Simulation summary

We ran r2SCAN+D3(BJ)-ATM on TiF (R-3m, rhombohedral) (pressurized to 6 GPa) and found that its V/N is 12.1 Å3/atom.
When VAu (P4/nmm) (on the lattice of TiAu) is calculated with PET-OMat-S (machine-learned potential) (remark: without LO-TO splitting), the highest Γ-point phonon frequency is 177 cm^-1.
In the lab, unstrained AlAsO4 (P3121) shows a volume of 13.61 Å³/atom (173 K, diffraction). We ran PET-OMat-S (machine-learned potential) on AlAsO4 (P3121, trigonal) (-0.75% biaxial strain parallel to (0001)) and found that its V/N is 14.4 Å3/atom.
When Ti2InS (R3m, rhombohedral) is calculated with HSE06, the enthalpy of formation is -0.84 eV/atom.
We ran PBEsol on Hf3TaAl2C2 (P3m1) and found that its V/N is 15.6 Å3/atom.
When Sc3Ir2Ga (P4/mmm) is calculated with PBEsol (remark: doubtful: two programs disagree under PBEsol), the bare in-plane plasma frequency ωp,ab is 3.094 eV and the in-plane ρ0 × λ (⊥ c) is 21.86 10⁻¹⁶ Ω m².
We ran r2SCAN+rVV10 on TaMo2 (Cmcm, orthorhombic) and found that its electronic density of states near the Fermi level (within about 0.2 eV) is 0.429 states/eV per atom.
We ran optPBE-vdW on TiPdPtAu (I-4m2) (remark: doubtful: it includes the strain energy of another functional's geometry) and found that its enthalpy of formation is -0.63 eV/atom.
We ran HSE06 on Fe2Co (P-3m1, trigonal) (-3% biaxial strain parallel to (0001)) and found that its electronic density of states near the Fermi level (within about 0.2 eV) is 0.239 states/eV per atom, its spin polarisation in the vicinity of the Fermi level is -9.23 %, its maximum spin magnetic moment on a single atom is 3.217 μB, its strain energy is 23.93 meV atom⁻¹ and its average in-plane stress (σxx + σyy)/2 (tensile > 0) is -10.88 GPa.
We ran GAM on Au2As (Fm-3m, cubic) and found that its electronic density of states near the Fermi level (within about 0.2 eV) is 0.347 states/eV per atom, its Fermi velocity averaged over the Fermi surface is 7.280 10⁵ m/s, its Drude plasma energy ħω_p averaged over directions is 4.765 eV and its ρ × λ (directional average) is 16.36 10⁻¹⁶ Ω m².
We ran MACE-MPA-0 (machine-learned potential) on L12 HfPt3 (Pm-3m) and found that its highest zone-center phonon frequency of the computed cell is 172.4 cm^-1.
We ran SCAN+rVV10 on PtRh3 (P4/mmm, tetragonal) and found that its V/N is 13.8 Å3/atom.
When KScSe2 (R-3m, rhombohedral) is calculated with HSE06, the computed Eg^dir is 3.102 eV.
When Y4Si3GeO14 (Pm, monoclinic) is calculated with r²SCAN, the lowest Γ-point phonon frequency excluding acoustic modes (imaginary reported as negative) is 105.7 cm^-1, the ⟨ε∞⟩ is 3.164 and the directionally averaged long-wavelength refractive index is 1.779.
When YTaO4 (C2/c) is measured, the optical gap is 5.0 eV (single crystal, absorption edge from Tauc plots of polarized transmittance). When M'-type YTaO4 is calculated with r2SCAN+rVV10, the computed Eg^dir is 4.953 eV.
We ran HSE06+D3(BJ) on H2InCl5 (P1, triclinic) and found that its electron band mass is 0.74 m₀.
When ZrRu (Pm-3m) is measured, the volume is 17.16 Å³/atom (diffraction). When B2 ZrRu (Pm-3m) is calculated with PET-OMAD-S (machine-learned potential), the V/N is 16.8 Å3/atom.
We ran PBEsol on Ag2Ga2S3Te (C2, monoclinic) (+0.75% biaxial strain parallel to (010)) and found that its strain energy is 0.503 meV atom⁻¹ and its average in-plane stress (σxx + σyy)/2 (tensile > 0) is 0.470 GPa.
We ran r2SCAN+rVV10 on Ga3In2P4Sb (Cm, monoclinic) and found that its enthalpy of formation is -0.36 eV/atom.
When unstrained Ga2O3 (β, C2/m) is measured, the thermal conductivity is 21 W/(m K). We ran r²SCAN on β-Ga2O3 (-1.5% biaxial strain parallel to (001)) and found that its κl,avg (300 K) is 21.03 W/(m K) and its isotropic average of the lattice thermal conductivity tensor at room temperature in the absence of isotopic disorder is 21.29 W/(m K).
When YZrO2 (P4/mmm, tetragonal) is calculated with RPA@r2SCAN, the enthalpy of formation is -2.72 eV/atom.
We ran LDA on LuBiV2O8 (I-4m2, tetragonal) and found that its incompressibility is 146 GPa.
We ran HSE06 on AuAsO2 (P21/m, monoclinic) ((001) plane strained biaxially by +1.6%, remaining dimensions unchanged) and found that its computed band gap is 2.33 eV.
When ScBrI2 (Cm) is calculated with PET-OMat-S+D3(BJ) (machine-learned potential), the V/N is 41.1 Å3/atom.